Formula; Symmetry; Case; experiment; Method; Remark; Result
Ca3Hf2ZrSb6; Cm, No. 8; -; -; PET-MAD-S 1.6 (machine-learned potential); -; "shear modulus (Hill average) 31.74 GPa; Young's modulus (Hill average) 80.41 GPa; highest zone-centre vibration of the computed cell 193.0 cm⁻¹; energy of mixing from CaZrSb2 and CaHfSb2 in the R3m structure 0.319 meV/atom; Poisson's ratio (Hill average) 0.267; longitudinal speed of sound in a polycrystal 3.968 km/s"
CsLiS; P-6m2, No. 187; -; -; r²SCAN; doubtful; hole mass (harmonic mean over directions) 1.448 m_e
Bi4Se4ICl3; Cm, No. 8; -; -; rVV10; -; "hole mass (harmonic mean over directions) 0.884 m_e; shear modulus (Hill average) 12.41 GPa; Young's modulus (Hill average) 31.85 GPa; highest zone-centre vibration of the computed cell 193.7 cm⁻¹; energy of mixing from BiSeI and BiSeCl in the P63mc structure 5.104 meV/atom; Poisson's ratio (Hill average) 0.284"
ZrTiNi6; Cmmm, No. 65; -; -; r²SCAN; -; "density 8.371 g/cm³; mean distance to the nearest neighbour 2.520 Å; lattice constant a 5.140 Å; lattice constant b 7.343 Å; lattice constant c 5.164 Å; mean distance from Ti to its 12 nearest neighbours 2.565 Å"
MgCu2GeTe3Se; Cm, No. 8; -; -; GGA-PBEsol; -; "shear modulus (Hill average) 20.33 GPa; Young's modulus (Hill average) 54.20 GPa; highest zone-centre vibration of the computed cell 270.9 cm⁻¹; energy of mixing from MgCu2GeSe4 and MgCu2GeTe4 in the I-42m structure 7.277 meV/atom; Poisson's ratio (Hill average) 0.333; longitudinal speed of sound in a polycrystal 3.879 km/s"
SnPbC3Si3; Pm, No. 6; -; -; HSE; -; "transverse speed of sound in a polycrystal 2.226 km/s; elastic Debye temperature 293.5 K"
Al2S2IBr; Cm, No. 8; +3.6% [010]/[100] shear strain; -; rVV10; -; lowest optical phonon at the zone centre (negative if imaginary) 38.26 cm⁻¹
La2YO3; P-3m1; +2.4% biaxial strain in the (0001) plane; -; rSCAN; -; volume 16.2 Å³ per atom
SrLaAsS; R3m, No. 160; -; -; TM; -; volume 28.4 Å³ per atom
Ir3Ni3Ge2Si; P-62m, No. 189; -; -; SCAN; doubtful: it includes the strain energy of another functional's geometry; energy of formation -0.29 eV per atom
V2Rh3; Immm, No. 71; -; -; GGA-PBEsol; without LO-TO splitting; top optical phonon 263 cm⁻¹
Co3NCl2I; Pm; -; -; r2SCAN+rVV10; -; energy of formation -0.33 eV per atom
CsHgInCl6; P312; -; -; PET-MAD-S 1.6 (machine-learned potential); -; "elastic constant C44 7.86 GPa; Poisson's ratio (Hill average) 0.346; longitudinal speed of sound in a polycrystal 2.701 km/s; transverse speed of sound in a polycrystal 1.310 km/s; elastic Debye temperature 134.8 K"
K5RbTe2F2; I4/mmm, No. 139; -; -; GGA-PBEsol; -; mean electron mass 0.26 electron masses
Li2ZrSe3; C2/m, No. 12; -; -; r²SCAN; -; "density 4.566 g/cm³; mean distance to the nearest neighbour 2.701 Å; lattice constant a 6.713 Å; lattice constant b 11.62 Å; lattice constant c 6.761 Å; β of the conventional cell 109.4 °"
Ga4Al4TeSe7; P3m1, No. 156; -; -; r2SCAN+D3(BJ); -; energy of formation -0.71 eV per atom
SnSb2Te4; R-3m, No. 166; biaxial ε_∥ = -1.2%, (0001) plane; unstrained SnSb2Te4 (R-3m): volume = 31.94 Å³/atom (diffraction); LDA; -; volume 30.8 Å³ per atom
InAl2P3; Immm, No. 71; -; -; rev-vdW-DF2; -; density of states within about 0.2 eV of the Fermi level 0.447 states/eV per atom
ScGaAl2N4; P3m1; at 3 GPa; -; r²SCAN; -; "lattice constant a 3.200 Å; lattice constant c 10.34 Å; density 4.066 g/cm³; mean distance to the nearest neighbour 1.921 Å; shortest distance from N to its first shell of neighbours 1.886 Å; longest distance from N to its first shell of neighbours 2.147 Å"
2H-TaS2; -; +3% strain applied along the [11-20] axis; unstrained TaS2 (2H, P63/mmc): highest zone-centre phonon = 404 cm⁻¹ (single crystal, 300 K, Raman spectroscopy); rev-vdW-DF2; without LO-TO splitting; top optical phonon 392 cm⁻¹
MgHg3SeTe3; R3m, No. 160; biaxial ε_∥ = +1.6%, (0001) plane; -; GGA-PBEsol; -; lowest optical phonon at the zone centre (negative if imaginary) 16.63 cm⁻¹
MgPtPdSn; F-43m, No. 216; -; -; SevenNet-l3i5 (machine-learned potential); -; lowest optical phonon at the zone centre (negative if imaginary) 78.29 cm⁻¹
SnSi2Ge2; Cm; -; -; HSE; -; calculated band gap 0.76 eV
ScGeNO2; Imma, No. 74; -; -; GGA-PBEsol; -; volume 10.0 Å³ per atom
IrPtAl2; Cmme, No. 67; -; -; r²SCAN; -; volume 14.2 Å³ per atom
Ti2IrAg; P4/mmm; -; -; GGA-PBEsol; without LO-TO splitting; top optical phonon 284 cm⁻¹
TaAl; Cmmm, No. 65; -; TaAl (phase not stated): formation enthalpy = -19.2 kcal/mol (298 K); r²SCAN; -; energy of formation -0.28 eV per atom
MgTiPt6; P4/mmm; -; -; rev-vdW-DF2; -; volume 15.2 Å³ per atom
hexagonal GaTe; -; -1.2% strain applied along the [1-100] axis; GaTe (P63/mmc): smallest direct gap = 1.45 eV (film, optical transmission); HSE06+D3; -; "calculated smallest direct gap 1.611 eV; energy relative to the unstrained cell 1.044 meV/atom; uniaxial stress, positive in tension -0.887 GPa"
CaY2InS; P4/mmm; on the lattice of CaLa2InS; -; SevenNet-0 (machine-learned potential); without LO-TO splitting; top optical phonon 371 cm⁻¹
Hg3SSeTe; P3m1, No. 156; -; -; Stillinger-Weber (force field); without LO-TO splitting; top optical phonon 330 cm⁻¹
Ga2Al2As3Bi; Cmm2; -; -; LDA; -; "shear modulus (Hill average) 35.52 GPa; Young's modulus (Hill average) 90.29 GPa; Poisson's ratio (Hill average) 0.271; longitudinal speed of sound in a polycrystal 4.591 km/s; transverse speed of sound in a polycrystal 2.574 km/s; elastic Debye temperature 294.5 K"